DFT results

jalpaite Ag3CuS2, at the r2SCAN geometry by DD-RSH-CAM with spin-orbit coupling -> calculated band gap 1.04 eV [experimental value: band gap 1.05 eV (room-temperature tetragonal, powder, 300 K, diffuse reflectance)]
rhombohedral thallium arsenic selenide in R3m, no. 160 by B3LYP (remark: it relaxed far from the starting structure) -> bulk modulus 5 GPa